Relaxed structures from a DFT study of Se on O's site in YOF (R-3m)

They can include metastable forms and reference structures, such as a clean host or a free molecule. Learned potentials proposed many of the starting structures, and made any amorphous part.

A periodic cell (F44O43SeY44, charge -1, atomic moments summing to 0.6 μB), relaxed in r2SCAN with forces of up to 0.11 eV/Å left:
132
Lattice="-1.8981 -1.0959 12.5995 -11.3886 2.1917 -6.2998 3.7962 -10.9587 -6.2998" pbc="T T T"
Se -7.503 -8.714 -10.738
O -7.594 -4.394 -8.599
O -5.696 -7.668 -8.517
Y -3.773 -8.735 -8.065
Y -5.641 -5.47 -8.058
Y -7.594 -8.771 -7.992
F -1.914 -9.889 -6.997
F -7.62 -6.588 -6.98
F -9.479 -3.304 -7.008
F -3.758 -6.563 -6.946
F -9.36 0.696 -5.787
F -0.125 -8.685 -5.654
F -7.599 -8.78 -5.604
F -3.818 -8.771 -5.635
F -9.497 -5.506 -5.618
F -5.701 -5.491 -5.642
F -1.908 -5.449 -5.612
F -7.594 -2.238 -5.631
Y -1.972 -9.857 -4.579
Y 1.628 -9.661 -4.602
Y -7.599 -6.602 -4.572
Y -3.813 -6.57 -4.576
Y -0.066 -6.504 -4.568
Y -9.46 -3.368 -4.56
Y -5.699 -3.306 -4.587
Y -7.585 -0.056 -4.589
O -5.7 -7.68 -4.029
O -1.934 -7.658 -4.009
O 1.795 -7.573 -3.977
O -7.584 -4.431 -4.02
O -3.812 -4.387 -4.027
O -9.47 -1.216 -3.993
O -5.684 -1.124 -4.034
O -5.712 -9.866 -2.291
O -1.905 -9.856 -2.306
O 1.858 -9.833 -2.311
O -7.6 -6.603 -2.288
O -3.82 -6.576 -2.301
O -0.049 -6.555 -2.282
O -9.488 -3.299 -2.307
O -5.728 -3.296 -2.337
O -1.934 -3.299 -2.31
O -11.391 -0.045 -2.31
O -7.61 -0.003 -2.314
O -3.817 -0.018 -2.313
Y -5.696 -7.677 -1.762
Y -0.02 -4.385 -1.759
Y -5.718 -1.104 -1.76
Y -9.488 -7.681 -1.693
Y -1.921 -7.67 -1.735
Y 1.889 -7.649 -1.729
Y -7.597 -4.389 -1.733
Y -3.83 -4.383 -1.745
Y -9.486 -1.109 -1.738
Y -1.924 -1.114 -1.713
F -3.91 -2.238 -0.754
F -3.782 -8.796 -0.709
F -0.014 -8.762 -0.683
F -1.941 -5.482 -0.689
F -9.47 -5.356 -0.738
F -5.717 -5.446 -0.71
F -0.064 -2.274 -0.705
F -7.598 -2.183 -0.708
F -9.512 1.08 -0.684
F -7.534 -8.747 -0.583
F -9.745 -7.366 0.538
F -5.521 -7.568 0.581
F 0.016 -4.532 0.634
F -2.08 -1.275 0.573
F 0.008 -10.968 0.671
F -1.891 -7.691 0.677
F -3.804 -4.382 0.67
F -7.584 -4.33 0.671
F -9.491 -1.096 0.685
F -5.724 -1.094 0.677
Y 0.014 -8.793 1.741
Y -1.893 -5.534 1.74
Y -9.526 -5.436 1.721
Y 0.018 -2.517 1.682
Y -11.391 -2.174 1.735
Y -7.582 -2.2 1.721
Y -3.797 -2.193 1.713
Y -9.508 1.082 1.729
Y -3.758 -8.755 1.763
Y -7.162 -8.509 1.807
Y -5.645 -5.453 1.767
O -5.595 -9.958 2.237
O -7.615 -6.428 2.249
O -1.867 -9.876 2.287
O 1.899 -9.882 2.292
O 0.01 -6.619 2.304
O -3.725 -6.55 2.291
O -1.917 -3.373 2.287
O -9.498 -3.257 2.288
O -5.676 -3.272 2.282
O -11.399 0 2.291
O -7.62 0.003 2.288
O -3.874 0.027 2.263
O -3.723 -8.796 4.031
O 0.015 -8.79 4.028
O -1.884 -5.493 4.025
O -5.661 -5.401 4.039
O -11.392 -2.197 4.011
O -7.558 -2.206 3.97
O -3.764 -2.17 3.984
Y -1.886 -9.884 4.548
Y -3.819 -6.598 4.541
Y -9.475 -3.295 4.549
Y 0.002 -6.584 4.574
Y -5.671 -3.258 4.556
Y -1.895 -3.306 4.562
Y -11.392 -0.012 4.597
Y -7.589 -0.009 4.562
Y -3.8 0.012 4.552
F -9.353 -1.159 5.538
F -0.097 -11.003 5.634
F -1.888 -7.652 5.622
F -7.585 -4.372 5.606
F -3.775 -4.362 5.62
F 0.009 -4.386 5.625
F -5.673 -1.094 5.596
F -1.887 -1.085 5.613
F -0.023 -6.547 6.99
F -5.688 -3.283 6.974
F -1.896 -3.273 6.982
F -7.54 -0.017 6.966
Y -3.818 -4.364 8.023
Y -5.697 -1.103 8.026
Y -1.908 -1.105 8.051
O -1.915 -5.442 8.587
O -3.795 -2.19 8.59
O -1.9 -1.102 10.343

A periodic cell (F44O43SeY44, charge +1, atomic moments summing to 0.8 μB), relaxed in r2SCAN with forces of up to 0.14 eV/Å left:
132
Lattice="-1.8981 -1.0959 12.5995 -11.3886 2.1917 -6.2998 3.7962 -10.9587 -6.2998" pbc="T T T"
Se -7.61 -8.889 -10.542
O -5.677 -7.628 -8.577
O -7.581 -4.403 -8.612
Y -3.787 -8.767 -8.033
Y -5.669 -5.434 -8.018
Y -7.594 -8.664 -7.811
F -1.938 -9.887 -7.001
F -3.785 -6.572 -6.983
F -9.453 -3.302 -7.008
F -7.589 -6.544 -6.941
F -9.32 0.926 -5.731
F -7.603 -8.753 -5.554
F -3.828 -8.772 -5.627
F -0.134 -8.694 -5.65
F -9.492 -5.513 -5.611
F -5.695 -5.478 -5.616
F -1.921 -5.447 -5.623
F -7.584 -2.228 -5.61
Y -1.977 -9.852 -4.57
Y 1.601 -9.627 -4.574
Y -3.821 -6.563 -4.567
Y -0.07 -6.498 -4.584
Y -9.452 -3.391 -4.554
Y -5.699 -3.297 -4.567
Y -7.586 -0.028 -4.594
Y -5.703 -9.877 -4.538
Y -7.592 -6.59 -4.511
O -5.701 -7.68 -4.005
O -1.932 -7.652 -4.011
O 1.827 -7.55 -4.022
O -7.587 -4.427 -3.993
O -3.803 -4.378 -4.012
O -9.494 -1.217 -4.031
O -5.69 -1.106 -4.013
O -11.393 0.141 -2.43
O -5.699 -9.87 -2.274
O -1.903 -9.861 -2.302
O 1.878 -9.799 -2.281
O -7.598 -6.597 -2.252
O -3.819 -6.58 -2.302
O -0.031 -6.564 -2.302
O -9.488 -3.304 -2.278
O -5.733 -3.298 -2.319
O -1.912 -3.294 -2.297
O -7.629 0.009 -2.329
O -3.806 -0.007 -2.292
Y -0.012 -4.401 -1.793
Y -9.481 -1.097 -1.766
Y -0.01 -10.939 -1.729
Y -9.49 -7.691 -1.68
Y -5.683 -7.676 -1.744
Y -1.918 -7.668 -1.74
Y 1.879 -7.62 -1.724
Y -7.594 -4.391 -1.709
Y -3.818 -4.386 -1.742
Y -5.71 -1.109 -1.747
Y -1.931 -1.115 -1.72
F -3.784 -8.786 -0.69
F -0.015 -8.753 -0.677
F -9.495 -5.467 -0.671
F -5.699 -5.457 -0.683
F -1.954 -5.502 -0.701
F 0.03 -2.297 -0.702
F -7.608 -2.164 -0.708
F -3.915 -2.235 -0.744
F -9.539 1.1 -0.675
F -7.563 -8.767 -0.61
F -2.015 -1.381 0.548
F -0.006 -4.632 0.595
F 0.019 -10.968 0.676
F -1.894 -7.699 0.692
F -9.508 -7.596 0.712
F -5.579 -7.605 0.651
F -7.585 -4.351 0.683
F -3.784 -4.387 0.691
F -9.494 -1.092 0.675
F -5.715 -1.087 0.693
Y -0.016 -2.642 1.558
Y -3.734 -8.789 1.733
Y -7.301 -8.576 1.719
Y -1.924 -5.587 1.746
Y -9.486 -5.447 1.726
Y -5.642 -5.41 1.738
Y -11.383 -2.173 1.724
Y -7.588 -2.185 1.726
Y -3.796 -2.188 1.71
Y 0.021 -8.803 1.753
O -1.876 -9.879 2.293
O 1.9 -9.885 2.331
O -5.632 -9.848 2.285
O -3.798 -6.601 2.313
O 0.006 -6.63 2.321
O -7.527 -6.493 2.289
O -1.903 -3.419 2.298
O -9.485 -3.278 2.282
O -5.676 -3.267 2.285
O -11.397 0.005 2.294
O -7.619 0.002 2.3
O -3.85 0.034 2.268
O -3.781 -8.775 4.016
O 0.002 -8.808 4.049
O -5.666 -5.452 4.021
O -1.896 -5.501 4.033
O -11.383 -2.205 3.986
O -7.559 -2.205 3.98
O -3.764 -2.162 3.982
Y -9.475 -3.288 4.547
Y -1.917 -3.287 4.549
Y -1.91 -9.88 4.556
Y -3.792 -6.578 4.58
Y 0.002 -6.596 4.577
Y -5.677 -3.268 4.559
Y -11.375 -0.022 4.584
Y -7.586 -0.015 4.572
F -0.001 -4.265 5.536
F -1.895 -7.661 5.625
F -7.585 -4.376 5.601
F -3.775 -4.347 5.603
F -9.396 -1.167 5.555
F -5.676 -1.093 5.609
F -1.856 -1.08 5.626
F -0.057 -10.99 5.708
F -0.005 -6.494 6.953
F -5.696 -3.285 6.976
F -1.901 -3.272 6.98
F -7.583 -0.012 6.987
Y -3.819 -4.362 8.026
Y -5.698 -1.107 8.033
Y -1.919 -1.114 8.08
O -1.916 -5.449 8.566
O -3.809 -2.192 8.593
O -1.909 -1.119 10.365

A periodic cell (F44O43SeY44, charge +3, atomic moments summing to 0.9 μB), relaxed in r2SCAN:
132
Lattice="-1.8981 -1.0959 12.5995 -11.3886 2.1917 -6.2998 3.7962 -10.9587 -6.2998" pbc="T T T"
Se -7.653 -7.224 -9.394
O -5.752 -7.767 -8.705
O -7.599 -4.309 -8.555
Y -3.732 -8.794 -8.055
Y -5.695 -5.407 -8.009
Y -7.548 -9.049 -7.546
F -3.871 -6.623 -7.067
F -1.924 -9.861 -7.011
F -9.512 -3.283 -6.976
F -7.629 -6.717 -6.799
F -0.118 -8.709 -5.692
F -1.947 -5.483 -5.656
F -3.806 -8.766 -5.624
F -9.486 -5.455 -5.616
F -5.697 -5.473 -5.632
F -7.582 -2.203 -5.615
F -7.579 -8.854 -5.401
F -9.818 1.272 -5.341
Y 1.598 -9.76 -4.832
Y -1.984 -9.847 -4.569
Y -3.802 -6.563 -4.579
Y -0.052 -6.518 -4.592
Y -7.574 -6.552 -4.503
Y -9.464 -3.337 -4.547
Y -5.684 -3.282 -4.543
Y -7.57 -0.037 -4.545
O 1.84 -7.669 -4.055
O -5.674 -7.671 -4.001
O -1.908 -7.66 -4.011
O -7.563 -4.382 -3.967
O -3.801 -4.381 -4.009
O -9.478 -1.146 -4.009
O -5.71 -1.098 -3.997
O 1.99 -9.931 -2.46
O -11.384 0.079 -2.352
O -5.686 -9.878 -2.266
O -1.91 -9.864 -2.284
O -7.584 -6.573 -2.251
O -3.777 -6.561 -2.304
O 0.012 -6.557 -2.301
O -9.48 -3.307 -2.275
O -1.912 -3.285 -2.298
O -7.605 0.002 -2.293
O -3.816 -0.002 -2.313
O -5.66 -3.262 -2.246
Y -5.657 -7.651 -1.768
Y -1.893 -7.659 -1.753
Y -9.49 -7.646 -1.756
Y -0.023 -4.374 -1.753
Y -1.916 -1.11 -1.757
Y 1.886 -7.566 -1.706
Y -7.569 -4.379 -1.695
Y -3.787 -4.386 -1.726
Y -9.454 -1.157 -1.733
Y -5.684 -1.091 -1.714
F 0.114 -8.819 -0.776
F -7.51 -8.802 -0.722
F -3.78 -8.759 -0.693
F -9.496 -5.479 -0.654
F -5.686 -5.469 -0.683
F -1.903 -5.477 -0.681
F -7.608 -2.185 -0.675
F -0.014 -2.221 -0.66
F -3.674 -2.097 -0.576
F -9.44 1.062 -0.609
F -9.502 -7.774 0.546
F -1.838 -7.693 0.644
F -5.611 -7.618 0.638
F -0.007 -10.963 0.676
F -7.588 -4.379 0.717
F -3.818 -4.358 0.692
F -0.002 -4.425 0.691
F -9.511 -1.094 0.701
F -5.716 -1.097 0.688
F -1.596 -0.908 0.947
Y -7.322 -8.686 1.507
Y -3.725 -8.761 1.691
Y 0.027 -8.768 1.724
Y -1.905 -5.521 1.724
Y -9.503 -5.442 1.724
Y -5.672 -5.43 1.734
Y -0.005 -2.41 1.694
Y -11.404 -2.191 1.733
Y -7.613 -2.186 1.754
Y -3.828 -2.198 1.759
Y -9.467 1.062 1.83
O -5.636 -9.85 2.236
O -1.883 -9.859 2.261
O 1.903 -9.857 2.284
O -7.576 -6.595 2.262
O -3.793 -6.579 2.276
O 0.002 -6.581 2.299
O -9.502 -3.288 2.291
O -5.701 -3.262 2.323
O -1.923 -3.324 2.282
O -11.413 -0.023 2.334
O -7.596 -0.011 2.32
O -3.857 0.039 2.26
O -3.798 -8.768 3.976
O 0.002 -8.768 3.999
O -5.716 -5.471 4.006
O -1.913 -5.482 4.004
O -11.412 -2.2 4.009
O -3.793 -2.17 4.015
O -7.63 -2.173 4.055
Y -1.913 -9.85 4.494
Y -3.805 -6.578 4.55
Y -0.007 -6.581 4.565
Y -9.515 -3.252 4.59
Y -5.718 -3.277 4.588
Y -1.939 -3.331 4.557
Y -11.419 -0.014 4.551
Y -7.598 0.005 4.603
Y -3.872 -0.02 4.567
F -0.101 -10.977 5.554
F -1.907 -7.657 5.591
F -7.577 -4.388 5.622
F -3.809 -4.373 5.593
F -0.009 -4.327 5.569
F -5.675 -1.09 5.596
F -1.919 -1.072 5.667
F -9.642 -1.022 5.723
F -0.014 -6.55 6.981
F -5.698 -3.269 6.989
F -1.91 -3.264 6.971
F -7.58 -0.027 6.971
Y -3.821 -4.379 8.022
Y -5.708 -1.103 8.03
Y -1.948 -1.11 8.111
O -1.932 -5.465 8.575
O -3.815 -2.197 8.613
O -1.924 -1.091 10.347

A periodic cell (F44O43SeY44, charge +6), relaxed in r2SCAN:
132
Lattice="-1.8981 -1.0959 12.5995 -11.3886 2.1917 -6.2998 3.7962 -10.9587 -6.2998" pbc="T T T"
Se -7.304 -7.232 -9.652
O -7.6 -4.282 -8.537
O -7.041 -7.078 -7.98
Y -3.592 -8.877 -7.93
Y -5.608 -5.181 -7.931
Y -7.806 -9.26 -7.577
F -4.07 -6.72 -7.263
F -1.776 -9.811 -6.897
F -9.571 -3.306 -6.927
F -9.251 -5.583 -5.69
F -5.867 -5.551 -5.714
F -2.068 -5.563 -5.719
F -3.786 -8.786 -5.619
F -7.62 -2.195 -5.604
F -7.629 -8.724 -5.495
F 0.158 -8.617 -5.483
F -9.743 1.248 -5.436
Y 1.67 -10.075 -4.938
Y -0.238 -6.464 -4.674
Y -3.845 -6.58 -4.568
Y -5.676 -9.878 -4.503
Y -1.936 -9.862 -4.504
Y -9.447 -3.314 -4.516
Y -5.719 -3.268 -4.516
Y -7.599 -0.029 -4.49
Y -7.585 -6.575 -4.412
O -5.683 -7.676 -4.009
O -1.956 -7.674 -4.01
O -3.856 -4.407 -4.049
O -9.479 -1.123 -3.959
O -5.733 -1.107 -3.977
O -7.572 -4.389 -3.942
O 2.714 -8.42 -3.667
O 3.271 -10.982 -3.486
O 0.167 -6.669 -2.486
O -5.678 -9.891 -2.302
O -1.896 -9.875 -2.259
O -3.762 -6.559 -2.318
O -5.67 -3.289 -2.25
O -1.921 -3.328 -2.308
O -3.822 -0.026 -2.286
O -7.576 -6.581 -2.237
O -9.467 -3.351 -2.238
O -11.406 -0.217 -2.173
O -7.554 -0.032 -2.209
Y -9.493 -7.693 -1.76
Y -5.602 -7.654 -1.806
Y -0.02 -4.394 -1.773
Y -1.927 -1.176 -1.764
Y -1.888 -7.678 -1.744
Y -7.545 -4.397 -1.683
Y -3.794 -4.399 -1.735
Y -9.429 -1.216 -1.683
Y -5.652 -1.144 -1.678
F 1.843 -9.898 -1.58
Y 1.881 -7.549 -1.569
F -7.453 -8.795 -0.884
F -9.488 1.349 -0.845
F -3.759 -8.764 -0.714
F -1.789 -5.55 -0.732
F -5.675 -5.471 -0.673
F 0.021 -2.279 -0.666
F -0.027 -8.629 -0.647
F -7.577 -2.237 -0.609
F -3.761 -2.191 -0.623
F -9.48 -5.61 -0.532
F -9.427 -8.263 0.553
F -5.508 -7.593 0.588
F -9.519 -0.961 0.622
F -0.015 -10.944 0.696
F -1.921 -7.683 0.72
F -3.751 -4.411 0.688
F -1.801 -1.163 0.698
F -5.655 -1.052 0.733
F -7.548 -4.422 0.763
F -0.005 -4.405 0.752
Y -7.194 -8.698 1.239
Y -3.707 -8.762 1.748
Y 0.013 -8.804 1.732
Y -1.865 -5.538 1.717
Y -5.6 -5.408 1.73
Y -11.437 -2.18 1.742
Y -9.355 -5.288 1.766
Y -0.013 -2.383 1.77
Y -3.802 -2.246 1.773
Y -7.562 -2.129 1.757
O -1.878 -9.875 2.291
O 1.895 -9.882 2.326
O -7.562 -6.677 2.343
O -3.799 -6.583 2.3
O 0.071 -6.633 2.272
O -5.69 -3.259 2.304
O -1.92 -3.338 2.335
O -9.473 -3.204 2.261
O -11.412 -0.009 2.295
O -7.581 0.018 2.32
O -5.795 -9.78 2.413
O -3.753 0.014 2.368
O -3.753 -8.789 4.009
O 0.018 -8.798 4.021
O -1.876 -5.566 3.978
O -5.663 -5.402 4.003
O -11.418 -2.226 3.991
O -3.816 -2.199 4.042
O -7.622 -2.159 4.05
Y -1.873 -9.867 4.511
Y -3.784 -6.595 4.519
Y 0.021 -6.647 4.545
Y -11.425 -0.044 4.531
Y -1.975 -3.459 4.602
Y -9.518 -3.189 4.615
Y -5.701 -3.228 4.6
Y -7.624 0.018 4.613
Y -3.939 -0.065 4.674
F -0.1 -11.017 5.511
F -1.902 -7.646 5.615
F -3.804 -4.441 5.624
F -7.577 -4.306 5.67
F -2.057 -1.28 5.739
F -5.741 -1.072 5.662
F -9.629 -1.032 5.724
F -0.003 -4.647 5.753
F -5.706 -3.264 6.992
F -1.903 -3.337 7.012
F -7.685 0.047 7.053
F -0.012 -7.02 7.347
Y -3.868 -4.365 8.013
Y -5.734 -1.118 8.066
Y -1.968 -1.131 8.135
O -1.986 -5.478 8.548
O -3.836 -2.212 8.604
O -1.931 -1.138 10.355

A periodic cell (F44O43SeY44, charge +5, atomic moments summing to 0.8 μB), relaxed in r2SCAN:
132
Lattice="-1.8981 -1.0959 12.5995 -11.3886 2.1917 -6.2998 3.7962 -10.9587 -6.2998" pbc="T T T"
O -5.711 -7.703 -8.653
O -7.589 -4.377 -8.602
Y -3.726 -8.803 -8.064
Y -5.679 -5.44 -8.052
Y -7.297 -8.611 -7.574
F -1.909 -9.888 -6.998
F -3.833 -6.63 -7.036
F -7.709 -6.549 -6.991
F -9.496 -3.287 -7.014
F -0.113 -8.738 -5.687
F -5.733 -5.524 -5.652
F -3.834 -8.815 -5.643
F -9.518 -5.458 -5.62
F -1.933 -5.508 -5.65
F -7.608 -2.209 -5.59
F -7.51 -8.73 -5.438
F -9.822 1.275 -5.353
Y 1.703 -9.632 -4.91
Y -1.97 -9.862 -4.574
Y -3.813 -6.58 -4.587
Y -0.071 -6.524 -4.614
Y -5.663 -9.89 -4.493
Y -7.563 -6.546 -4.482
Y -9.45 -3.371 -4.523
Y -5.692 -3.301 -4.547
Y -7.556 -0.04 -4.544
O -5.666 -7.677 -3.983
O -1.914 -7.7 -4.029
O 1.852 -7.656 -4.038
O -7.567 -4.391 -3.963
O -3.817 -4.404 -4.013
O -9.535 -1.161 -3.958
O -5.698 -1.114 -3.99
O 2.468 -10.214 -2.755
O -11.447 0.591 -2.681
O -5.696 -9.881 -2.278
O -1.934 -9.901 -2.28
O -7.568 -6.579 -2.259
O -3.775 -6.581 -2.307
O -0.021 -6.567 -2.32
O -1.919 -3.283 -2.307
O -7.575 -0.031 -2.296
O -3.79 -0.007 -2.303
O -9.448 -3.362 -2.214
O -5.661 -3.285 -2.248
Y -9.46 -7.685 -1.767
Y -1.918 -7.66 -1.771
Y -0.029 -4.398 -1.822
Y -1.903 -1.101 -1.784
Y -5.658 -7.673 -1.739
Y 1.889 -7.501 -1.74
Y -7.532 -4.417 -1.677
Y -3.783 -4.407 -1.744
Y -9.333 -1.216 -1.687
Y -5.652 -1.104 -1.723
F 0.308 -8.953 -0.958
F 0.073 -2.287 -0.781
F -7.551 -8.776 -0.681
F -3.783 -8.769 -0.684
F -5.645 -5.494 -0.658
F -1.929 -5.479 -0.684
F -7.548 -2.18 -0.661
F -9.51 0.964 -0.683
F -9.517 -5.658 -0.58
F -3.701 -2.135 -0.586
F -1.761 -7.716 0.602
F 0 -4.512 0.618
F -1.513 -0.869 0.554
F -0.02 -10.966 0.663
F -5.657 -7.666 0.689
F -7.598 -4.38 0.68
F -3.776 -4.355 0.749
F -9.495 -1.154 0.689
F -5.665 -1.09 0.741
F -9.475 -8.036 0.891
Y 0.097 -2.499 1.416
Y -3.752 -8.802 1.682
Y 0.039 -8.774 1.739
Y -7.396 -8.672 1.67
Y -1.9 -5.561 1.713
Y -5.678 -5.485 1.72
Y -9.474 -5.443 1.735
Y -3.952 -2.277 1.704
Y -11.393 -2.186 1.731
Y -7.641 -2.204 1.763
O -1.881 -9.874 2.247
O -5.65 -9.892 2.258
O 1.92 -9.868 2.295
O -7.579 -6.553 2.267
O -3.768 -6.616 2.251
O 0 -6.566 2.314
O -9.504 -3.307 2.3
O -5.745 -3.302 2.315
O -1.844 -3.221 2.327
O -11.397 -0.001 2.282
O -7.596 -0.024 2.316
O -3.693 0.015 2.335
Se -1.654 -0.964 3.132
O -3.8 -8.796 3.967
O 0.015 -8.754 3.961
O -5.697 -5.502 3.991
O -1.94 -5.506 4.011
O -11.394 -2.205 3.958
O -3.871 -2.245 4.04
O -7.652 -2.19 4.054
Y -1.911 -9.851 4.474
Y -3.829 -6.646 4.549
Y -11.402 0.006 4.515
Y 0.002 -6.618 4.563
Y -9.527 -3.275 4.582
Y -5.798 -3.343 4.603
Y -7.651 -0.012 4.603
Y -2.076 -3.476 4.676
Y -4.029 -0.079 4.683
F -0.01 -4.076 5.373
F -0.038 -10.845 5.499
F -1.893 -7.69 5.586
F -7.611 -4.419 5.616
F -3.857 -4.432 5.617
F -5.744 -1.135 5.624
F -9.665 -1.048 5.715
F -1.766 -0.977 5.682
F -0.006 -6.467 6.91
F -1.928 -3.293 6.944
F -5.718 -3.298 6.981
F -7.603 -0.05 6.972
Y -3.847 -4.391 8.032
Y -5.712 -1.123 8.044
Y -1.916 -1.106 8.062
O -1.932 -5.473 8.544
O -3.8 -2.196 8.566
O -1.907 -1.105 10.316

A periodic cell (F44O43SeY44, charge +2), relaxed in r2SCAN:
132
Lattice="-1.8981 -1.0959 12.5995 -11.3886 2.1917 -6.2998 3.7962 -10.9587 -6.2998" pbc="T T T"
Se -7.803 -8.642 -10.326
O -7.583 -4.391 -8.613
O -5.633 -7.682 -8.534
Y -3.737 -8.764 -8.014
Y -5.675 -5.466 -8.025
Y -7.394 -8.881 -7.682
F -1.943 -9.886 -7.006
F -7.706 -6.661 -6.986
F -3.771 -6.549 -6.973
F -9.464 -3.303 -7.005
F -0.253 -8.622 -5.733
F -3.808 -8.739 -5.586
F -9.522 -5.472 -5.628
F -5.745 -5.512 -5.644
F -1.913 -5.442 -5.618
F -7.588 -2.205 -5.619
F -7.56 -8.802 -5.484
F -9.687 1.211 -5.422
Y 1.483 -9.602 -4.877
Y -3.825 -6.557 -4.566
Y -0.083 -6.46 -4.556
Y -9.471 -3.348 -4.559
Y -5.72 -3.279 -4.57
Y -5.71 -9.879 -4.458
Y -2.019 -9.837 -4.538
Y -7.596 -6.567 -4.529
Y -7.599 -0.008 -4.546
O -5.702 -7.667 -3.982
O -1.928 -7.637 -3.98
O 1.761 -7.641 -3.986
O -7.598 -4.406 -4.008
O -3.827 -4.369 -4.024
O -9.477 -1.166 -4.02
O -5.726 -1.088 -4.01
O 2.399 -10.137 -2.763
O -7.605 -6.571 -2.272
O -3.816 -6.554 -2.289
O -0.026 -6.52 -2.259
O -9.484 -3.287 -2.303
O -5.735 -3.281 -2.316
O -1.935 -3.266 -2.286
O -7.633 0.008 -2.303
O -3.838 0.015 -2.314
O -5.731 -9.848 -2.22
O -1.945 -9.85 -2.249
O -11.35 -0.043 -2.221
Y -9.499 -7.639 -1.725
Y -5.698 -7.638 -1.731
Y -1.929 -7.637 -1.748
Y 1.919 -7.55 -1.748
Y -7.599 -4.377 -1.721
Y -3.832 -4.362 -1.742
Y -0.043 -4.347 -1.739
Y -9.468 -1.151 -1.702
Y -5.721 -1.094 -1.738
Y -1.963 -1.097 -1.734
F 0.308 -8.934 -0.944
F -3.8 -8.737 -0.668
F -1.957 -5.461 -0.672
F -9.506 -5.384 -0.716
F -5.707 -5.445 -0.681
F -7.598 -2.185 -0.656
F -3.907 -2.21 -0.727
F -7.604 -8.723 -0.602
F -0.033 -2.214 -0.612
F -9.401 1.051 -0.576
F -1.769 -7.721 0.604
F -9.649 -7.474 0.576
F -2.12 -1.094 0.57
F -0.037 -10.941 0.68
F -5.617 -7.597 0.668
F 0.003 -4.493 0.653
F -7.607 -4.37 0.709
F -3.819 -4.339 0.703
F -9.523 -1.097 0.725
F -5.721 -1.061 0.722
Y -3.738 -8.751 1.702
Y 0.031 -8.77 1.744
Y -7.311 -8.615 1.728
Y -9.505 -5.454 1.713
Y -1.913 -5.515 1.731
Y -5.669 -5.407 1.732
Y 0.005 -2.502 1.723
Y -3.816 -2.168 1.711
Y -11.401 -2.169 1.754
Y -7.618 -2.182 1.76
O 1.903 -9.865 2.289
O -5.609 -9.846 2.276
O -1.893 -9.847 2.259
O -3.774 -6.577 2.268
O -0.009 -6.581 2.31
O -7.563 -6.536 2.288
O -9.511 -3.276 2.313
O -1.912 -3.322 2.285
O -5.715 -3.25 2.312
O -7.637 0.002 2.343
O -3.872 0.111 2.31
O -11.424 0.008 2.358
O -0.004 -8.76 3.986
O -3.794 -8.736 3.988
O -5.684 -5.467 3.997
O -1.909 -5.454 4.008
O -11.419 -2.179 4.037
O -3.785 -2.185 3.983
O -7.625 -2.172 4.055
Y -1.934 -9.828 4.481
Y -3.792 -6.555 4.566
Y -0.009 -6.564 4.572
Y -9.507 -3.264 4.579
Y -5.715 -3.288 4.575
Y -1.904 -3.297 4.582
Y -3.885 -0.066 4.559
Y -11.443 0.014 4.612
Y -7.626 0.011 4.618
F -0.112 -10.906 5.54
F -1.887 -7.622 5.589
F -7.595 -4.403 5.601
F -0.008 -4.421 5.645
F -3.81 -4.348 5.622
F -5.674 -1.1 5.585
F -1.889 -0.926 5.612
F -9.602 -1.052 5.696
F -0.027 -6.577 7.036
F -5.731 -3.262 6.981
F -1.9 -3.208 6.958
F -7.583 -0.016 6.971
Y -3.843 -4.348 8.028
Y -5.72 -1.097 8.031
Y -1.94 -1.096 8.085
O -1.939 -5.41 8.594
O -3.825 -2.176 8.589
O -1.947 -1.081 10.361

A periodic cell (F22O21SeY22, charge +2), relaxed in r2SCAN with forces of up to 0.21 eV/Å left:
66
Lattice="7.5924 -6.5752 0 -7.5924 -2.1917 6.2998 -1.8981 -7.6711 -6.2998" pbc="T T T"
F -0.275 -8.592 -5.387
Y 3.48 -12.97 -4.903
Y -1.886 -10.007 -4.586
Y 1.851 -9.781 -4.589
O 3.723 -10.813 -4.206
O 0.028 -10.982 -4.004
Se -2.223 -6.408 -3.029
O 3.513 -12.924 -2.625
O 0.006 -6.752 -2.411
O 0.012 -13.186 -2.323
O -5.65 -9.834 -2.313
O -1.817 -9.841 -2.307
O 1.943 -9.825 -2.313
O 5.695 -9.85 -2.273
Y 0.085 -11.041 -1.752
Y 3.794 -10.852 -1.755
Y -5.707 -7.679 -1.819
Y 1.969 -7.664 -1.752
Y -0.04 -4.425 -1.767
Y -3.792 -10.928 -1.729
Y 5.74 -7.674 -1.737
Y -1.6 -8.01 -1.185
F 1.8 -5.534 -0.758
F 1.937 -12.056 -0.725
F -1.851 -12.041 -0.712
F -7.494 -8.783 -0.715
F -3.727 -8.563 -0.748
F 0.011 -2.239 -0.674
F -5.781 -11.909 -0.619
F 0.234 -8.91 -0.555
F 3.898 -8.666 -0.634
F -1.793 -5.618 -0.469
F 3.617 -4.303 0.536
F -1.879 -14.335 0.555
F -3.711 -10.798 0.584
F -5.631 -7.634 0.631
F -3.787 -4.34 0.627
F 0.03 -10.993 0.711
F 1.89 -7.678 0.692
F 0.023 -4.369 0.707
F 5.987 -7.462 0.839
F -1.829 -7.76 0.951
Y -7.393 -8.648 1.586
Y -1.886 -12.062 1.705
Y 3.811 -8.762 1.726
Y 1.83 -5.512 1.693
Y -5.674 -5.444 1.708
Y -3.751 -8.771 1.772
Y -1.916 -5.456 1.788
Y 0.078 -8.806 1.859
O -5.64 -9.819 2.235
O 3.741 -6.572 2.159
O -1.848 -9.907 2.341
O 1.961 -9.861 2.338
O -7.548 -6.575 2.274
O -0.018 -6.57 2.314
O -3.806 -6.548 2.266
O -1.885 -3.273 2.283
O -3.785 -8.756 3.988
O -5.734 -5.474 4
O 0.04 -8.758 4.068
O -1.944 -5.42 4.062
Y -3.859 -6.547 4.489
Y -0.009 -6.541 4.553
Y -5.681 -3.29 4.575
F -1.978 -7.645 5.48
